{"formula": "Zr2PtCo3Si2Ge2", "sg": "Pm", "case": "2 + 2 superlattice", "xc": "hybrid DFT (HSE06)", "ΔH_f [eV atom⁻¹]": -0.6}
{"formula": "Fe2CoNi2Ir7", "sg": "Cmmm", "case": "1 + 1 superlattice", "xc": "hybrid DFT (HSE06)", "remark": "doubtful: it includes the strain energy of another functional's geometry", "ΔH_f [eV atom⁻¹]": -0.1}
{"formula": "Cu2CdGeSe2S2", "sg": "P-42m", "case": "2 + 2 superlattice", "xc": "DFT (r2SCAN)", "CBM effective mass [m_0]": 0.08}
{"formula": "ZrSeTe", "sg": "P-3m1", "xc": "DFT (LDA)", "remark": "doubtful: it includes the strain energy of another functional's geometry", "ΔH_f [eV atom⁻¹]": -1.1}
{"formula": "WFe3", "sg": "Cmcm", "xc": "PET-OMat-S (machine-learned potential)", "atomic volume [Å^3/atom]": 12}
{"formula": "CdZn2SeTe2", "sg": "C222", "xc": "HISS", "computed band gap E_g [eV]": 1.1}
{"formula": "Y2AuPb", "sg": "P21/m", "xc": "AM05", "remark": "doubtful: it includes the strain energy of another functional's geometry", "ΔH_f [eV atom⁻¹]": -0.7}
{"formula": "wolframite-type MgWO4", "sg": "P2/c", "xc": "PET-OMat-S (machine-learned potential)", "atomic volume [Å^3/atom]": 11, "observed": "volume 10.98 Å³/atom (diffraction)"}
{"formula": "HfVSe4", "sg": "P-3m1", "xc": "rMS-RPBEl", "density of states N(E) averaged over approximately E_F ± 0.4 eV [states/eV per atom]": 0.396, "spin polarization near E_F [%]": 69.05, "largest on-site spin moment [μ_B]": 1.496}
{"formula": "Cr2Co2SiGe", "sg": "P-6m2", "case": "3 + 3 superlattice", "xc": "LAK", "net spin moment [Bohr magnetons per atom]": 1.1}
{"formula": "MnSnNi6", "sg": "P4/mmm", "case": "2 + 2 superlattice", "xc": "PBEsol+DMFT", "maximum long-time d-shell magnetic moment in the paramagnetic phase [μ_B]": 3.385, "largest instantaneous d-shell moment m_inst [μ_B]": 3.579}
{"formula": "ZrPdCuIn", "sg": "P4_2/mmc", "xc": "DFT (LDA)", "density of states N(E) averaged over approximately E_F ± 0.4 eV [states/eV per atom]": 0.441}
{"formula": "ordered In0.5Ga0.5P", "sg": "Cmmm", "case": "3 + 3 superlattice", "xc": "MACE-MPA-0 (machine-learned potential)", "atomic volume [Å^3/atom]": 25}
{"formula": "Y2Co3Ru3Ni4", "sg": "P6/mmm", "case": "1 + 1 superlattice", "xc": "PBEsol+DMFT", "maximum long-time d-shell magnetic moment in the paramagnetic phase [μ_B]": 0.824, "largest instantaneous d-shell moment m_inst [μ_B]": 1.622, "quasiparticle mass renormalization": 1.968}
{"formula": "ordered Zr0.5Ti0.5Ge2", "sg": "Amm2", "xc": "DFT (r2SCAN)", "ΔH_f [eV atom⁻¹]": -0.5}
{"formula": "SnPbMg2Se2Te2", "sg": "P3m1", "case": "2 + 2 superlattice", "xc": "DFT (PBEsol)", "m_h* (harmonic average over directions) [m_0]": 0.718}
{"formula": "Zn2Hg4TeSSe4", "sg": "Cm", "case": "2 + 2 superlattice", "xc": "DFT (PBEsol)", "atomic volume [Å^3/atom]": 27}
{"formula": "CuAgCd10", "sg": "P4/mmm", "case": "2 + 2 superlattice", "xc": "DFT (PBEsol)", "computed band gap E_g [eV]": 0.0}
{"formula": "V5Ru", "sg": "Cmmm", "xc": "MS-PBEl", "density of states N(E) averaged over approximately E_F ± 0.4 eV [states/eV per atom]": 1.037}
{"formula": "Mo2AlN", "sg": "P-6m2", "xc": "AM05", "density of states N(E) averaged over approximately E_F ± 0.4 eV [states/eV per atom]": 0.670}
{"formula": "Ti8CoIr", "sg": "P2_1/m", "case": "2 + 2 superlattice", "xc": "DFT (PBEsol)", "computed band gap E_g [eV]": 0.0}
{"formula": "A15 Mo3Si", "xc": "DFT (r2SCAN)", "a [Å]": 4.885, "mass density [g cm⁻³]": 9.001, "average nearest-neighbour interatomic distance [Å]": 2.515, "avg. distance from Si to its 12 NNs [Å]": 2.731, "observed": "a = 4.9 Å (A15), density 8.97 g/cm³ (A15, from lattice constants, X-ray)"}
{"formula": "Ti2Al3Pt3", "sg": "R-3m", "case": "2 + 2 superlattice", "xc": "DFT (PBEsol)", "atomic volume [Å^3/atom]": 15}
{"formula": "VSe2H", "case": "sheet, two layers, parallel, Se over Se", "xc": "rVV10", "valence band maximum below the vacuum level [eV]": 5.8}